Calculated properties

According to r2SCAN, a substitutional Cr impurity at the Si site (Cr_Si) in magnesium orthosilicate in P-3m1 (1 out of 6) has a cell parameter a of 5.944 Å, a unit-cell parameter c of 4.812 Å, a mean dopant–neighbour distance over the 4 closest atoms of 1.777 Å and a volume change per atom of 0.909 %.
According to r2SCAN+D3(BJ), a substitutional Nb impurity at the Hf site (Nb_Hf) (site 1 of 3) in Hf₃VS₈ in P2/m (1 out of 6) has a mean density of states in a window of roughly ±0.4 eV centred on E_F of 0.313 states/eV per atom, an electron spin polarization in an energy window around E_F of 67.96 %, a net spin magnetization integrated over the cell of 2.895 μ_B and a maximum local spin moment of 1.309 μ_B.
According to SevenNet-0 (machine-learned potential), a substitutional Cr impurity at the W site (Cr_W) in hexagonal tungsten carbide (1 out of 18) has a substitution energy of 0.35 eV.
According to r2SCAN+SOC, a β-strontium cyanamide(10-10) slab (6.8 Å thick film) has an electron affinity of 2.83 eV.
At the r2SCAN level, a CsInBr₂(001) slab in C2/c (6.7 Å thick film) shows an electron affinity of 1.81 eV.
According to HSE12s, the (111) surface of Ca2RuH6 in Fm-3m (4.1 Å film) has a calculated direct gap E_g,dir of 3.900 eV.
At the HSE06 level, Cu₃Pd₅Sn₃ in Cm (remark: doubtful: the cell and its end members may not have kept one structure) shows a ΔH_mix relative to Pd₈Sn₃ (C2/m) and Cu₈Sn₃ (C2/m) of -66.23 meV/atom.
At the PBEsol+DMFT level, a (100)-oriented slab of CrRh₃ (thickness ~8 Å, Ga replacing the outermost Cr atoms) shows a maximum PM-phase persistent d-shell moment of 1.202 μ_B, a max. d-shell μ_inst of 2.384 μ_B and a m*/m_band of 1.507.
According to MS1, calcium silicon nitride in I-42d (remark: doubtful: it includes the strain energy of another functional's geometry) has a heat of formation of -1.25 eV atom⁻¹.
According to LDA, Na₂LiBiO₄ in Fmmm (remark: doubtful: it includes the strain energy of another functional's geometry) has a ΔH_mix relative to Li₃BiO₄ (I4/mmm) and Na₃BiO₄ (I4/mmm) of 32.85 meV/atom.
According to HISS, a BaCuCrAs₂(100) slab in I-4m2 (6.1 Å thick film) (remark: doubtful: the cells may differ in a second way, such as a distortion that only some of them made, so their differences needn't come from the stated change) has a magnetization M of 0.60 μ_B/atom.
At the MS-B86bl level, a neutral vacancy on the Ba sublattice (V_Ba) in BaAg₂GaGe in P4/nmm (30-atom supercell, referenced to the pure elements) (remark: doubtful: it includes the strain energy of another functional's geometry) shows an E_f of 3.46 eV.
At the PET-OMat-S (machine-learned potential) level, a substitutional Fe impurity at the Co site (Fe_Co) in Co₂Al₃Si in Fd-3m (1 out of 8) shows a substitution energy of 0.19 eV.
According to r2SCAN, Se substituting for P (site 2 of 2) in NaLiFe2P2 in P4mm (1 in 8) has a cell parameter a of 3.731 Å, a unit-cell parameter c of 6.432 Å, a mean dopant–neighbour distance over the 4 closest atoms of 2.312 Å and a volume change per atom of 0.636 %.
At the r2SCAN level, a substitutional Pb impurity at the Al site (Pb_Al) in Mn₂CoAl in F-43m (1 out of 8) (remark: doubtful: the run may have ended in a false, metastable or unconverged electronic or spin state) shows a net spin magnetization integrated over the cell of 65 μ_B and a maximum local spin moment of 3.690 μ_B.
At the r2SCAN level, a neutral Sb vacancy (site 1 of 5) in In6AsSb5 in P4mm (24-atom cell) shows a mean density of states in a window of roughly ±0.4 eV centred on E_F of 0.401 states/eV per atom.
According to SCAN+rVV10, the (11-20) surface of SrSbAsO6 in P312 (5.1 Å film) has a calculated direct gap E_g,dir of 3.280 eV.
At the HSE06 level, Ti₄SiBi₂ in I4/mcm (remark: doubtful: it includes the strain energy of another functional's geometry) shows a heat of formation of -0.51 eV atom⁻¹.
According to SevenNet-l3i5 (machine-learned potential), YRhPdZn in F-43m has an arithmetic mean of the Voigt and Reuss shear moduli of 6.40 GPa, a VRH-averaged elastic modulus E of 18.85 GPa, an elastic modulus C11 of 120.2 GPa, an elastic modulus C12 of 107.1 GPa, an elastic modulus C44 of 6.33 GPa and a Poisson's ratio (Voigt–Reuss–Hill average) of 0.472.
At the r2SCAN level, a Sc₃Cu₂Al(101) slab in P4/mmm (9.2 Å thick film) shows a mean density of states in a window of roughly ±0.2 eV centred on E_F of 1.021 states/eV per atom.
At the PBEsol level, a neutral Te-on-Se antisite in Cd4MnSe4Te in I-4 (30-atom cell, from the pure elements) shows an E_f of 0.50 eV.
At the r2SCAN level, BaNd₂CoO₅ in Immm shows a V/N of 14.7 A^3/atom. Measurements on it find a volume of 14.87 Å³/atom (diffraction).
At the PBEsol level, a neutral vacancy on the Ni sublattice (v_Ni) (site 2 of 3) in VNi₅ in Cmmm (supercell size: 36 atoms) shows a mean density of states in a window of roughly ±0.4 eV centred on E_F of 1.119 states/eV per atom.
At the PBEsol level, Zn₂GaPN₄ in Pmn2₁ shows an average high-frequency dielectric constant of 5.503 and a direction-averaged n(0) of 2.346.